DFT results

Formula & Space group & experiment & Functional & Shear modulus [GPa] & Young's modulus of elasticity [GPa] \\
\hline
Cu7Ag2 & I4/mmm & - & DFT-LDA & 38 & 105 \\
Pt$_{4}$Cu$_{3}$Sn & No. 139 & - & DFT (r2SCAN) & 65 & 176 \\
Na2Ca3Si3O10 & C2/c & - & DFT (r2SCAN) & 44 & 113 \\
GdFe2SiC & Cmcm & - & DFT (r2SCAN) & 83 & 207 \\
Hf$_{2}$CuAs & No. 11 & - & DFT (r2SCAN) & 88 & 221 \\
CuZr$_{24}$W$_{7}$N$_{48}$ & No. 8 & - & DFT (r2SCAN) & 75 & 200 \\
La5Ni2Cu5 & C2/m & - & DFT (r2SCAN) & 14 & 38 \\
PdCdSb & F-43m & - & DFT (r2SCAN) & 24 & 66 \\
Ni$_{8}$Rh$_{15}$TiO$_{32}$ & No. 8 & - & r2SCAN+U & 41 & 114 \\
SiO$_{2}$ (silica) & No. 122 & SiO2 (amorphous): Young's modulus 70 GPa (bulk); SiO2 (amorphous, vitreous silica): shear modulus 31.3 GPa (298 K, under 100 ppm water) & DFT (r2SCAN) & 32 & 68 \\
Sc$_{4}$O$_{5}$ & No. 87 & - & DFT (r2SCAN) & 104 & 259 \\
NiSc$_{7}$Br$_{12}$ & No. 148 & - & r2SCAN+rVV10 & 22 & 54 \\
WGe$_{2}$ (tungsten digermanide) & No. 139 & - & DFT (r2SCAN) & 154 & 365 \\
Zn$_{16}$O$_{15}$Se & No. 8 & - & DFT (r2SCAN) & 41 & 112 \\
Ca$_{3}$Mg$_{7}$Pd$_{4}$ & No. 12 & - & r2SCAN+rVV10 & 22 & 58 \\
Zr7VMo8O32 & C2 & - & r2SCAN+U & 110 & 282 \\
Y$_{4}$BeI$_{5}$ & No. 12 & - & r2SCAN+rVV10 & 20 & 49 \\
Zr5Sn5O14 & P1 & - & r2SCAN+U+rVV10 & 42 & 109 \\
Li$_{15}$Mg$_{4}$Ge & No. 123 & - & r2SCAN+rVV10 & 11 & 28 \\
LaRuSn$_{2}$ & No. 63 & - & DFT (r2SCAN) & 37 & 99 \\
Co$_{2}$AlSn & No. 225 & - & DFT (r2SCAN) & 83 & 214 \\
TiFeSb & No. 216 & - & DFT (r2SCAN) & 65 & 160 \\
face-centered cubic gold & - & shear modulus 27 GPa, Young's modulus 80 GPa (fcc, 298 K) & DFT (r2SCAN) & 18 & 52 \\
NbPtGe & No. 62 & - & DFT (PBEsol) & 62 & 171 \\